Simulation summary

DFT (PBE) gives Y4Pd3Sb8 in P-42m a formation enthalpy of -0.8 eV per atom.

DFT (r2SCAN) gives orthorhombic Np1 Se5 U1 in Pmmn a D_calc of 8.79 g cm⁻³, a cohesive energy (E_coh) of 4.62 eV per atom and a DOS at the Fermi level of 0.38 per eV per atom.

a fit to the RPA's screening (on r2SCAN's bands) gives beta-lithium alanate an inverse screening radius of 1.18 Å⁻¹.

DFT (r2SCAN) predicts that orthorhombic B1 Re1 W1 in Fddd has a formation enthalpy of -0.3 eV per atom.

DFT (r2SCAN) gives hexagonal Cu1 Ni1 Th1 in P63/mmc a D_calc of 10.51 g cm⁻³, a decomposition energy (negative if stable) of 16 meV/atom, a cohesive energy (E_coh) of 5.12 eV per atom and a DOS at the Fermi level of 0.63 per eV per atom.

r2SCAN+D4 predicts that triclinic Br7 Hg1 Ta1 in P1 has a total magnetic moment per atom of 0.0 μB/atom.

hybrid DFT (HSE06) gives cubic Hg1 Sn1 Sr2 in Fm-3m a mean atomic volume of 33 Å³/atom.

r2SCAN+rVV10 gives orthorhombic Co3 Cs2 S4 in Ibam a D_calc of 4.41 g cm⁻³, a decomposition energy (negative if stable) of -46 meV/atom and a cohesive energy (E_coh) of 4.07 eV per atom.

hybrid DFT (HSE06) predicts that orthorhombic I2 N2 Ti1 Zr1 in Pmm2 has a computed VBM–CBM gap of 1.3 eV.

r2SCAN+rVV10 predicts that cubic Ac2 Cd1 Te4 in Fd-3m has a total magnetic moment per atom of 0.0 μB/atom.

r2SCAN+U gives monoclinic Al1 Cr1 O6 Y2 in P21/c a mean atomic volume of 11 Å³/atom.

DFT (r2SCAN) gives Na2Mn(SO4)F2 in P-1 a D_calc of 3.22 g cm⁻³ and a cohesive energy (E_coh) of 4.37 eV per atom.

DFT (r2SCAN) gives NiIr in P63/mmc a mean atomic volume of 13 Å³/atom.

DFT (r2SCAN) predicts that NaMnCl4 in Fdd2 has a D_calc of 2.52 g cm⁻³, a decomposition energy (negative if stable) of 26 meV/atom and a cohesive energy (E_coh) of 3.16 eV per atom.

DFT (r2SCAN) predicts that orthorhombic Cu1 Hg1 Sb1 Se3 in Cmc21 has a D_calc of 6.49 g cm⁻³, a decomposition energy (negative if stable) of 64 meV/atom and a cohesive energy (E_coh) of 2.60 eV per atom.

DFT (r2SCAN) predicts that orthorhombic Ge2 La1 Rh3 in Cccm (spin polarisation off) has a computed VBM–CBM gap of 0.0 eV.

DFT (r2SCAN) gives tetragonal Rh3 Sn1 in I4/mmm a total magnetic moment per atom of 0.0 μB/atom.

DFT (r2SCAN) predicts that cubic Ni3 O4 Zn1 in Pm-3m has a D_calc of 6.90 g cm⁻³, a decomposition energy (negative if stable) of 30 meV/atom and a cohesive energy (E_coh) of 4.60 eV per atom.

PET-MAD, harmonic, on a structure that the potential relaxed and DFT didn't predicts that monoclinic SrP2O6 (strontium metaphosphate) in C2 has a MLIP-predicted lowest ω_opt(Γ) (< 0 if imaginary) of 79 1/cm, an ω_max(Γ) (MLIP, no LO-TO splitting) of 1239 1/cm, a minimum phonon frequency over cell-doubling q-points with a machine-learned interatomic potential (negative values denote imaginary frequencies) of 15 1/cm and a highest phonon wavenumber calculated with a machine-learning force field of 1300 1/cm.

r2SCAN+rVV10 predicts that monoclinic Cl4 Cr2 Mg1 O2 in P21/c has a mean atomic volume of 19 Å³/atom.

hybrid DFT (HSE06) gives SrDy2O4 in Pnma (remark: 4f levels left out) a computed Eg^dir of 5.25 eV.

DFT (r2SCAN) gives Fe3S4 in C2/m a mean atomic volume of 18 Å³/atom. Experimentally, Fe3S4 (R-3m) has a volume of 17.13 Å³/atom (diffraction).

DFT (r2SCAN) predicts that tetragonal Na2 O10 W3 in I4/mmm has a total magnetic moment per atom of 0.0 μB/atom.

DFT (r2SCAN) predicts that LiNbO3-type lithium osmate in R3c has a maximum local moment m_max of 1.03 μ_B, a saturation magnetic polarisation Js of 0.00 T and a FM stabilisation energy against the most favourable competing order of -229 meV per magnetic atom.

hybrid DFT (HSE06) gives tetragonal Li4 O8 Si3 in I-4 a computed Eg^dir of 7.24 eV.

r2SCAN+rVV10 gives monoclinic B8 Ba3 O16 Sr1 in P2 a formation enthalpy of -2.9 eV per atom.

DFT (r2SCAN) gives triclinic F4 Fe1 Li2 in P-1 (remark: the magnetic order is undecided) a maximum local moment m_max of 3.39 μ_B, a saturation magnetic polarisation Js of 0.40 T and a FM stabilisation energy against the most favourable competing order of -11 meV per magnetic atom.

DFT (r2SCAN) predicts that tetragonal Li2 Nd1 Sb2 in P4/nmm has a mean atomic volume of 23 Å³/atom.

DFT (r2SCAN) gives tetragonal Mn1 Re1 V1 in I4mm a D_calc of 11.86 g cm⁻³, a decomposition energy (negative if stable) of 126 meV/atom, a cohesive energy (E_coh) of 5.31 eV per atom and a DOS at the Fermi level of 0.49 per eV per atom.

DFT (r2SCAN) gives tetragonal Li1 Rh1 Sn4 in I4/mcm a total magnetic moment per atom of 0.0 μB/atom.

r2SCAN+rVV10 gives monoclinic Se5 Tl1 Y3 in P21/m a formation enthalpy of -1.9 eV per atom.

r2SCAN+rVV10 gives monoclinic HgNO3 (mercury(I) nitrate) in P21/c a D_calc of 6.07 g cm⁻³ and a cohesive energy (E_coh) of 3.20 eV per atom.